| crystal | space group | case | method | remark | result | lab value |
|---|---|---|---|---|---|---|
| CsClF | #139 | (110) surface plane, 9.0 Å thick film | HISS | - | ionization energy 7.85 eV | - |
| Cs4H3Br | #47 | neutral missing cesium atom (site 1 of 3), 32-atom supercell | HSE06 | - | theoretical largest Eg near the Fermi energy 3.364 eV; net spin magnetisation per cell 1 μB; maximum spin magnetic moment on a single atom 0.145 μB | - |
| RhFeBaAs2 | #119 | (100) surface plane, 4.0 Å thick film | HSE06 | - | total magnetic moment per atom 0.74 μB/atom | - |
| HgRbSbSe3 | #14 | (001) surface plane, 8.4 Å thick film | PBEsol+D3 | - | ionization energy 4.28 eV | - |
| MoCr | Pm-3m | (110) surface, 10.5 Å film | LDA | - | density of states within about 0.2 eV of the Fermi energy 0.983 states/eV per atom | - |
| TiSnS3Se | Imm2 | (110) surface, 5.0 Å film | r²SCAN+SOC | doubtful: it includes the strain energy of another functional's geometry | surface energy 0.37 J/m2 | - |
| Ta2O5 | Pmmn | Mn substituting for Ta, 12.5% Mn | PBE0 | - | theoretical largest Eg near the Fermi energy 2.887 eV; theoretical E_gap (HOMO-LUMO) 2.887 eV; net spin magnetisation per cell 2 μB; maximum spin magnetic moment on a single atom 2.847 μB | undoped Ta2O5 (phase not stated): band gap 4.0 eV |
| Ni3Ir | #123 | (110) surface plane, 9.2 Å thick film | r²SCAN+rVV10 | - | total magnetic moment per atom 0.84 μB/atom | - |
| Cs2Hg2Br2ICl3 | Pm | - | r2SCAN | - | conduction-band effective mass 0.51 mₑ | - |
| Ge2Sb2Se5 | #164 | - | HSE06@PBE | - | theoretical E_gap 0.45 eV | - |
| Rh4Co4Ru | #8 | - | MACE-MPA-0 (machine-learned potential) | - | G_Hill 122.1 GPa; E_VRH 312.4 GPa; highest Γ-point phonon frequency of the simulation cell 212.7 cm^-1; alloy formation enthalpy from the I4/mmm parent compounds RuRh8 and RuCo8 51.12 meV per atom; ν (Hill average) 0.279; longitudinal sound speed in the polycrystalline material 6.115 km s⁻¹ | - |
| Si3C | #63 | neutral interstitial oxygen atom, 32-atom supercell | PBEsol | - | density of states within about 0.4 eV of the Fermi energy 0.178 states/eV per atom | - |
| AlIn4As3Sb2 | #160 | (11-20) surface plane, 4.4 Å thick film | HSE06 | doubtful: it includes the strain energy of another functional's geometry | surface energy 0.37 J/m2 | - |
| Ba2BiTaO6 | C2/m | Cs substituting for Ba, 1 in 6 | HSE06 | - | theoretical largest Eg near the Fermi energy 3.781 eV; theoretical E_gap (HOMO-LUMO) 0.000 eV | Ba2BiTaO6 (R-3): band gap 3.2 eV (film, 40 nm, optical absorption) |
| Hf2Ta2WC5 | R-3m | neutral W vacancy, 40-atom cell, from the pure elements | PBEsol | - | ΔEf 2.20 eV | - |
| Y5Ge3C | #193 | silicon substituting for germanium, on 1 of 12 sublattice sites | r2SCAN | - | density of states within about 0.4 eV of the Fermi energy 0.486 states/eV per atom | - |
| Sn2SrTe3 | #164 | neutral tellurium antisite on the tin site, relative to the pure elements, supercell of 24 atoms | r2SCAN | - | ΔEf 1.92 eV | - |
| VZrSe4 | #10 | sheet, 2L | rVV10 | - | density of states within about 0.2 eV of the Fermi energy 0.506 states/eV per atom; spin polarisation in the vicinity of the Fermi level 80.52 %; maximum spin magnetic moment on a single atom 1.234 μB | - |
| SnZrO3 | P4mm | - | TASK | - | conduction-band effective mass 0.34 mₑ | - |
| ZrCu2S3 | #12 | (110) surface plane, 10.9 Å thick film | HISS | - | ionization energy 6.42 eV | - |
| HfIn2MnO6 | #146 | - | r2SCAN | - | a-axis lattice constant 5.448 Å; c-axis length 14.54 Å | - |
| FeLaSi2 | #63 | (100) surface plane, 10.3 Å thick film | optB88-vdW | doubtful | work function 3.32 eV | - |
| BiTeO3I | #14 | neutral missing oxygen atom (site 1 of 3), 24-atom supercell | GW (G0W0@r²SCAN) | - | theoretical largest Eg near the Fermi energy 2.907 eV; theoretical E_gap (HOMO-LUMO) 2.907 eV | - |
| USeTe | #62 | (110) surface plane, 7.3 Å thick film | LDA | - | density of states within about 0.2 eV of the Fermi energy 3.164 states/eV per atom; spin polarisation in the vicinity of the Fermi level 99.98 %; maximum spin magnetic moment on a single atom 2.074 μB | - |